Simulation summary

Compound & Space group & System & Theory & Remark & Average volume per atom [Å3/atom] & measured \\
\hline
CaAl$_{2}$O$_{4}$ & P2$_{1}$/m & ε_[100] = -1.2%, uniaxial & DFT-PBEsol & - & 10.2 & unstrained CaAl2O4 (P21/c): volume = 12.73 Å³/atom (diffraction) \\
Ca$_{3}$AlO & Pm$\bar{3}$m & ε_[110] = +1%, uniaxial & SOGGA & doubtful: the k-mesh, or the interpolation on it, may be too coarse & 22.1 & - \\
Na$_{2}$CuGaF$_{6}$ & C2/m & - & PBEsol+D3(BJ) & - & 13.6 & - \\
Hf$_{2}$SiGe$_{3}$N$_{8}$ & C2/m & - & SevenNet-l3i5 (machine-learned potential) & - & 11.1 & - \\
Cs$_{2}$AgCl & Cmcm & - & DFT (LDA) & - & 38.3 & - \\
HfZr5C3N3 & P3m1 & - & r2SCAN+SOC & - & 12.5 & - \\
K2MgZn2Se4 & C2/m & - & DFT-r2SCAN & - & 25.2 & - \\
Ca3CuAl3Si2 & P-62m & - & DFT-r2SCAN & - & 19.9 & - \\
K$_{3}$Ta$_{2}$BiO$_{9}$ & P$\bar{3}$m1 & - & WC & - & 13.4 & - \\
SiC & I2$_{1}$2$_{1}$2$_{1}$ & under biaxial strain of +0.5% in the (001) plane & vdW-DF3-opt2 & - & 11.1 & unstrained SiC (24-layer polytype, R3m): volume = 10.37 Å³/atom (diffraction) \\
SrBiO$_{3}$ & R3 & - & r2SCAN+D3(BJ)-ATM & - & 16.0 & SrBiO3 (P21/c): volume = 15.38 Å³/atom (diffraction) \\
ordered Mg$_{0.25}$Cd$_{0.75}$O & P$\bar{4}$3m & ε_[110] = +1.5%, uniaxial & DFT-HSE06 & - & 15.1 & - \\